First-principles data

[r²SCAN+U] Rb5Co2O7 (Cmce): volume per atom = 20.2 A^3/atom
[PBE] ReO3 (P6/mmm): formation energy per atom = -1.60 eV/atom [lab value: ReO3 (Pm-3m): formation enthalpy -620 kJ/mol (298 K)]
[HSE06] hexagonal Hg3AsSe4Br (P6_3mc, #186): computed direct band gap = 2.19 eV
[r²SCAN+rVV10] tetragonal K2SnSiTe4 (I-42m, #121): D_calc = 4.51 g/cm3, signed distance to the hull of all other phases (positive above) = 22 meV per atom, cohesion energy = 3.15 eV/atom
[r²SCANh] BaCu2O3 (Cmmm): Eg (r2SCANh) = 2.25 eV, r²SCANh direct–fundamental gap difference = 0.46 eV
[r2SCAN] LiMn2H4 (Fd-3m): net spin moment = 0.76 Bohr magnetons per atom
[r²SCAN+rVV10] triclinic La3Mo4O16F (P-1, #2): D_calc = 4.90 g/cm3, signed distance to the hull of all other phases (positive above) = 11 meV per atom, cohesion energy = 6.31 eV/atom
[r2SCAN] Li2Co2(PO4)(P2O7) (P1): net spin moment = 0.00 Bohr magnetons per atom
[DFT (HSE06)] tetragonal La2Mn2O3S2 (I4/mmm, #139), start: HSE06: energy gap Eg of the HSE06 starting point for one-shot GW = 2.68 eV
[r2SCAN] monoclinic NaCa2ReH6 (P2_1/c, #14): volume per atom = 10.8 A^3/atom
[r²SCAN+rVV10] orthorhombic BeAlAsTe (Pca2_1, #29): computed energy band gap = 2.20 eV
[r²SCAN+rVV10] CoFe(OH)4 (C2/m): volume per atom = 7.9 A^3/atom
[r²SCAN+U] brannerite-type MnV2O6 (C2/m): D_calc = 4.14 g/cm3, signed distance to the hull of all other phases (positive above) = -17 meV per atom
[rev-vdW-DF2] trigonal Ti2Cl (P-3m1, #164): D_calc = 4.03 g/cm3, DOS at EF = 1.083 per eV per atom
[r²SCAN+U] CrU(PO4)2 (Cm): D_calc = 5.57 g/cm3, signed distance to the hull of all other phases (positive above) = 61 meV per atom
[r²SCAN+U] cubic BaFeO3 (Pm-3m, #221): largest atomic magnetic moment = 3.60 μ_B, magnetization = 0.75 T, Fermi-level spin polarization magnitude = 63 % [lab value: saturation moment per atom 0.7 μB (cubic perovskite, powder, in a saturating field, magnetisation)]
[r2SCAN] matlockite (PbClF) (P4/nmm): bulk modulus K = 54 GPa
[r2SCAN] cubic NiPdZn2 (Fm-3m, #225): computed energy band gap = 0.00 eV
[r2SCAN] cubic CeRh3B (Pm-3m, #221): largest atomic magnetic moment = 0.30 μ_B, magnetization = 0.03 T, Fermi-level spin polarization magnitude = 87 %, ferromagnetic stabilization energy relative to the lowest competing magnetic order = 3 meV per magnetic atom
[r²SCAN+rVV10] rhombohedral RbBiTi2O6 (R3m, #160): volume per atom = 12.7 A^3/atom
[PBEsol+DMFT at 600 K with a fixed double counting, paramagnetic] Cr2O3 (R-3c), double counting: fixed, kelvin: 600: DMFT gap in the paramagnetic phase = 2.0 eV, DMFT long-time local moment along one axis in the paramagnetic state, maximum over sites = 2.9 μ_B, largest DMFT instantaneous on-site magnetic moment (z component) = 3.05 μ_B [lab value: Cr2O3 (R-3c): band gap 3.4 eV]
[r2SCAN] hexagonal WNi3 (P6_3/mmc, #194): rigidity modulus = 104 GPa, Young's modulus = 275 GPa
[r²SCAN+rVV10] tetragonal TiVF6 (P4/mcc, #124): formation energy per atom = -3.50 eV/atom
[r²SCAN+rVV10] Cs2Ac3SbTe4 (R-3m): net spin moment = 0.00 Bohr magnetons per atom